Computed values

We ran Vashishta (force field) on zinc blende indium phosphide [F-43m] (-3% (001) biaxial strain) and found that its atomic volume is 24.7 Å³/atom. Experimentally, unstrained InP (F-43m) has a volume of 25.27 Å³/atom (diffraction).

When Fe2CoNi [R-3m] is calculated with PBEsol, the atomic volume is 10.7 Å³/atom.

When NaCl-type barium selenide (at 1 GPa) is calculated with PET-OMat-S (machine-learned potential), the atomic volume is 36.4 Å³/atom. In the lab, BaSe (Fm-3m) at ambient pressure shows a volume of 35.94 Å³/atom (diffraction).

When CSi3 [P-4m2] is calculated with PBEsol, the atomic volume is 14.6 Å³/atom.

When CdAgCu [Imma] (+1% biaxial strain in the (010) plane) is calculated with MACE-MPA-0 (machine-learned potential), the atomic volume is 17.7 Å³/atom.

When wurtzite gallium nitride [P6_3mc] is calculated with LDA, the atomic volume is 11.1 Å³/atom. In the lab, it shows a volume of 11.52 Å³/atom (diffraction).

When lanthanum hafnate pyrochlore is calculated with PBEsol, the atomic volume is 13.9 Å³/atom.

When La2O3 (lanthanum oxide) [P6/mmm] (+2% (0001) biaxial strain) is calculated with MACE-MPA-0 (machine-learned potential), the atomic volume is 23.6 Å³/atom. Experimentally, unstrained La2O3 (Ia-3) has a volume of 18.62 Å³/atom (diffraction).

We ran PBE+D3(BJ) on HfO2 (hafnium oxide) [P-3m1] and found that its atomic volume is 14.1 Å³/atom. Measurements on HfO2 (P21/c) find a volume of 11.53 Å³/atom (diffraction).

We ran rVV10 on Ga2AlBN4 [Cm] (at 1.5 GPa) and found that its atomic volume is 12.6 Å³/atom.

We ran PBEsol on RuNiGe4 [R-3m] (+2% biaxial strain in the (10-10) plane) and found that its atomic volume is 16.1 Å³/atom.

When CuZnO2 [P4/nmm] is calculated with PBEsol, the atomic volume is 12.6 Å³/atom.

We ran PBE on NaW7 [P-4m2] and found that its atomic volume is 16.5 Å³/atom.

We ran WC on zinc-blende AlAs [F-43m] (-1% biaxial strain in the (001) plane) and found that its atomic volume is 22.7 Å³/atom. Measurements on unstrained AlAs (F-43m) find a volume of 22.67 Å³/atom (diffraction).

When Hf3ZrO8 [P1] (+0.75% biaxial strain in the (001) plane) is calculated with r2SCAN, the atomic volume is 11.2 Å³/atom.

When AsNbO4 [P-4m2] is calculated with MACE-MPA-0 (machine-learned potential), the atomic volume is 11.5 Å³/atom.